Q: What does revPBE give for olivine-type cadmium orthogermanate (Pnma, orthorhombic)?
A: The volume per atom is 15 A^3/atom.
As measured, it has a volume of 13.54 Å³/atom (diffraction).

Task: estimate the revTPSS result for γ-CuI (F-43m).
Answer: volume per atom 27 A^3/atom
As measured, CuI (F-43m) has a volume of 29.08 Å³/atom (diffraction).

Task: estimate the PBE result for C15 NbCr2 (Fd-3m).
Answer: volume per atom 14 A^3/atom
In experiments on it, the volume is 14.13 Å³/atom (diffraction).

Q: What does vdW-DF2 give for cubic vacancy-ordered double perovskite rubidium hexaiodotellurate(IV)?
A: The volume per atom is 48 A^3/atom.

Task: estimate the AM05 result for antiferroelectric potassium cyanide.
Answer: volume per atom 23 A^3/atom

Q: What does OFR2 give for hcp erbium metal?
A: The volume per atom is 30 A^3/atom.
Experimentally, it has a volume of 30.64 Å³/atom (diffraction).

Q: What does PBE+D3 give for FeB-type YNi (Pnma)?
A: The volume per atom is 19 A^3/atom.
Experimentally, it has a volume of 20.34 Å³/atom (diffraction).

Q: What does r²SCAN0 give for TiOBr (Pmmn)?
A: The volume per atom is 19 A^3/atom.
In the lab, it shows a volume of 18.77 Å³/atom (diffraction).

Q: What does BEEF-vdW give for cohenite (triiron carbide)?
A: The volume per atom is 10 A^3/atom.
Experimentally, Fe3C (Pnma) has a volume of 9.70 Å³/atom (320 K, diffraction).

Task: estimate the r²SCAN0 result for Sc5Ge3 (scandium germanide) (P63/mcm, hexagonal).
Answer: volume per atom 20 A^3/atom

Task: estimate the r²SCAN+D3 result for silver(I) iodate (Pca21, orthorhombic).
Answer: volume per atom 15 A^3/atom
Experimentally, it has a volume of 15.94 Å³/atom (diffraction).

Q: What does revPBE+D3 give for chalcopyrite copper indium selenide (I-42d, tetragonal)?
A: The volume per atom is 24 A^3/atom.
When it is measured, the volume is 24.26 Å³/atom (diffraction).

Task: estimate the HSE06 result for spinel mercury thioindate.
Answer: volume per atom 23 A^3/atom
In experiments on it, the volume is 22.57 Å³/atom (diffraction).

Task: estimate the r²SCAN result for neodymium zirconium oxide (Fd-3m, cubic).
Answer: volume per atom 14 A^3/atom
As measured, it has a volume of 13.86 Å³/atom (diffraction).

Task: estimate the r²SCANh result for hausmannite (trimanganese tetroxide).
Answer: volume per atom 11 A^3/atom
Experiment gives Mn3O4 (I41/amd) a volume of 11.22 Å³/atom (diffraction).

Task: estimate the r²SCAN result for Ba3Er2P4S16 (Pbcn, orthorhombic).
Answer: volume per atom 25 A^3/atom
When Ba3Er2P4S16 (Pbcn) is measured, the volume is 24.56 Å³/atom (293 K, diffraction).

Q: What does vdW-DF3-opt2 give for monoclinic germanium monophosphide?
A: The volume per atom is 21 A^3/atom.
When it is measured, the volume is 20.75 Å³/atom (90 K, diffraction).

Q: What does PBEsol give for rhombohedral Bi2Se3 (R-3m)?
A: The volume per atom is 28 A^3/atom.
Experiment gives Bi2Se3 (R-3m) a volume of 28.38 Å³/atom (diffraction).

Q: What does HSE06 give for Zr5Sn3 intermetallic (P63/mcm, hexagonal)?
A: The volume per atom is 23 A^3/atom.

Task: estimate the vdW-DF3-opt2 result for pyrite-type platinum diantimonide (Pa-3, cubic).
Answer: volume per atom 23 A^3/atom
Measurements on PtSb2 (Pa-3) find a volume of 22.28 Å³/atom (diffraction).

Task: estimate the BLYP result for manganese sulphate (Cmcm, orthorhombic).
Answer: volume per atom 13 A^3/atom
Experimentally, it has a volume of 12.09 Å³/atom (diffraction).

Q: What does vdW-DF2 give for α-potassium hydrogen fluoride?
A: The volume per atom is 14 A^3/atom.
Measurements on it find a volume of 13.68 Å³/atom (diffraction).

Task: estimate the LDA result for C (Fd-3m).
Answer: volume per atom 6 A^3/atom
Experiment gives it a volume of 5.67 Å³/atom (313 K, diffraction).

Task: estimate the AM05 result for schafarzikite (FeSb2O4).
Answer: volume per atom 15 A^3/atom
Experimentally, it has a volume of 15.60 Å³/atom (diffraction).

Q: What does LDA give for lanthanum nickel dicarbide (Amm2, orthorhombic)?
A: The volume per atom is 13 A^3/atom.

Q: What does BEEF-vdW give for rock-salt CrN (Fm-3m)?
A: The volume per atom is 9 A^3/atom.
In experiments on it, the volume is 8.92 Å³/atom (diffraction).

Q: What does AM05 give for Ag2PdO2 (silver palladium oxide) (Immm, orthorhombic)?
A: The volume per atom is 13 A^3/atom.
As measured, it has a volume of 13.56 Å³/atom (diffraction).

Q: What does HSE06+D3 give for CaTaO2N (Pmc21)?
A: The volume per atom is 12 A^3/atom.

Q: What does r²SCANh give for caesium antimony iodide (P-3m1, trigonal)?
A: The volume per atom is 47 A^3/atom.
As measured, Cs3Sb2I9 (P-3m1) has a volume of 45.73 Å³/atom (diffraction).

Q: What does MACE-MPA-0 (a learned potential that was trained on PBE), at its own relaxed structure and not DFT's give for zinc-blende gallium(III) antimonide (F-43m, cubic)?
A: The volume per atom is 30 A^3/atom.

Q: What does MS2 give for α-vanadium hemicarbide?
A: The volume per atom is 11 A^3/atom.
In the lab, it shows a volume of 10.99 Å³/atom (diffraction).

Q: What does PBE+D3 give for rhombohedral antimony(III) iodide (R-3, rhombohedral)?
A: The volume per atom is 40 A^3/atom.
In experiments on it, the volume is 42.20 Å³/atom (diffraction).